First-principles data

crystal	space group	case	method	remark	result	measured
monoclinic Ag$_{2}$GeS$_{3}$	Cm	-	SOGGA	doubtful: it includes the strain energy of another functional's geometry	E$_{f}$ -0.09 eV/atom	Ag2GeS3 (Cmc21): formation enthalpy -198 kJ/mol (298 K, EMF)
vacancy-ordered double perovskite cesium hexabromotellurate(IV)	-	-0.75% uniaxial deformation along [001]	HSE06	-	theoretical smallest direct gap 3.024 eV	-
monoclinic Ba$_{2}$BiTaO$_{6}$	-	+2% uniaxial deformation along [100]	GGA-PBEsol	-	minimum optical phonon frequency ω$_{min}$ at the Γ point (imaginary modes negative) 34.63 cm-1; relative permittivity ε$_{r}$ (electronic contribution, averaged over directions) 5.698; static refractive index n(0) averaged over directions 2.387	-
cubic MoRu$_{2}$Zn	Fm$\bar{3}$m	-	AM05	-	B$_{0}$ 275 GPa	-
monoclinic Ba$_{2}$Ir$_{3}$Pt	C2/c	-	r²SCAN	-	V/N 20.6 Å^3/atom	-
orthorhombic Mn$_{3}$Pt$_{4}$Ni$_{4}$	Immm	-0.75% isotropic strain within the (001) plane	r²SCAN	not the ground state	electronic density of states near the Fermi level (within about 0.4 eV) 0.828 states/eV per atom; degree of spin polarisation around E$_{F}$ -17.98 %; largest atomic spin magnetic moment 3.780 μB	-
trigonal VTi$_{2}$Si$_{3}$C$_{6}$	P3m1	at p = 8 GPa	GGA-PBEsol	-	V/N 10.9 Å^3/atom	-
MoAg2	Immm	-	LDA	doubtful	total magnetic moment per atom 0.24 Bohr magnetons per atom	-
orthorhombic Ga$_{2}$GeO$_{5}$	Cmcm	-	r2SCAN+D3(BJ)	doubtful: it includes the strain energy of another functional's geometry	E$_{f}$ -1.95 eV/atom	-
monoclinic Rb$_{2}$K$_{2}$AgAuP$_{2}$	Pm	+1.5% isotropic strain within the (010) plane	HSE06	-	a-axis lattice constant 6.452 angstrom; lattice constant b 12.24 angstrom; c-axis length 6.455 angstrom; volumetric mass density 4.162 g/cm3; average nearest-neighbour interatomic distance 2.947 angstrom; shortest Ag–neighbor distance in the first coordination shell 2.451 angstrom	-
Cu2CdGeS2Te2	Ama2	-	HSE06	doubtful	theoretical smallest direct gap 0.373 eV	-
tetragonal Al$_{8}$Sn	I4/mmm	-	SCAN+rVV10	-	V/N 17.3 Å^3/atom	-
tetragonal Ru$_{4}$PdGa$_{5}$	P4/mmm	-	PET-MAD-S 1.6 (machine-learned potential)	-	minimum optical phonon frequency ω$_{min}$ at the Γ point (imaginary modes negative) 56.60 cm-1	-
Pt2AgNiSi4	Pm	+3% biaxial strain in the (001) plane, other dimensions held	SCAN	-	theoretical bandgap energy 0.00 eV	-
monoclinic C$_{6}$H$_{4}$N$_{2}$Se	P2$_{1}$/c	at p = 3 GPa	rev-vdW-DF2	-	theoretical bandgap energy 2.96 eV	-
triclinic C$_{12}$H$_{10}$Cl$_{2}$ZnN$_{2}$O$_{4}$	P$\bar{1}$	-	rVV10	-	V/N 10.4 Å^3/atom	-
orthorhombic MnFeGe	Pmmn	+1.6% isotropic strain within the (001) plane	GGA-PBEsol	-	a-axis lattice constant 3.179 angstrom; lattice constant b 3.815 angstrom; c-axis length 6.369 angstrom; volumetric mass density 7.886 g/cm3; average nearest-neighbour interatomic distance 2.409 angstrom; shortest Fe–neighbor distance in the first coordination shell 2.407 angstrom	-
tetragonal Rh$_{6}$CoNiAl$_{8}$	I4/mmm	+3% isotropic strain within the (001) plane	MN12-L	-	electronic density of states near the Fermi level (within about 0.4 eV) 0.356 states/eV per atom	-
monoclinic Ba$_{2}$CN$_{2}$Cl$_{2}$	C2/m	at the lattice parameters of Eu$_{2}$CN$_{2}$Cl$_{2}$	DD-r2SCANH	-	theoretical bandgap energy 6.15 eV	-
GeCu2O4	C2/c	-1.5% biaxial strain in the (110) plane	N12	-	largest atomic spin magnetic moment 0.534 μB	unstrained GeCu2O4 (I41/amd): ordered moment 0.89 μB (for Cu, 2 K, neutron powder diffraction)
triclinic C$_{3}$H$_{5}$N$_{9}$	P$\bar{1}$	(001) biaxial strain, ε$_{∥}$ = +2%, ε$_{⊥}$ = 0	HISS	-	theoretical smallest direct gap 5.443 eV; hole effective mass (harmonic mean over directions) 5.415 m₀	-
monoclinic ZrMoSn$_{2}$S$_{8}$	C2/m	-	SCAN	-	electronic density of states near the Fermi level (within about 0.4 eV) 0.429 states/eV per atom	-
monoclinic BeCd$_{3}$SeTe$_{3}$	Cm	-	PET-OMAD-S+D3(BJ) (machine-learned potential)	-	E$_{f}$ -0.29 eV/atom	-
hexagonal Ag$_{12}$Al$_{5}$Sn	P$\bar{6}$2m	-	HSE06	-	E$_{f}$ -0.04 eV/atom	-
cubic WPt$_{7}$	Fm$\bar{3}$m	-	HSE06	-	E$_{f}$ -0.08 eV/atom	-
trigonal SnV$_{2}$S$_{5}$Te	P3m1	-	MS2	-	total magnetic moment per atom 0.22 Bohr magnetons per atom	-
tetragonal TlAuSe	P4/nmm	-	rev-vdW-DF2	-	shear modulus (VRH average) 7.57 GPa; aggregate Young's modulus Y (VRH) 21.26 GPa; single-crystal elastic constant C11 49.14 GPa; single-crystal elastic constant C12 24.18 GPa; single-crystal elastic constant C13 35.17 GPa; single-crystal elastic constant C33 45.72 GPa	-
monoclinic C$_{5}$H$_{8}$O$_{3}$	C2/c	-	r2SCAN+D3(BJ)	-	E$_{f}$ -0.51 eV/atom	-
tetragonal Sn$_{3}$CGe$_{2}$	P$\bar{4}$m2	-	r2SCAN-L	-	electronic density of states near the Fermi level (within about 0.4 eV) 0.138 states/eV per atom	-
tetragonal MoPd$_{4}$Ni$_{3}$	I4/mmm	at p = 6 GPa	GGA-PBEsol	-	V/N 12.7 Å^3/atom	-
trigonal Zr$_{2}$VS$_{2}$Se$_{4}$	P3m1	-	HSE06+D3(BJ)	doubtful: it includes the strain energy of another functional's geometry	E$_{f}$ -1.37 eV/atom	-
monoclinic Zr$_{2}$Ta$_{2}$Se$_{7}$Te	Pm	-	r2SCAN+D3(BJ)	-	electronic density of states near the Fermi level (within about 0.4 eV) 0.394 states/eV per atom	-